Simulation summary

With r²SCAN, we obtain for AgCr7N16 (silver chromium nitride) (space group Amm2) a mean atomic volume of 9 Å^3/atom.
Calculations on vanadyl arsenate (VO(AsO4)) (space group P21/c) with r²SCAN yield a mean atomic volume of 12 Å^3/atom. Experimentally, VO(AsO4) (P21/c) has a volume of 11.92 Å³/atom (298 K, diffraction).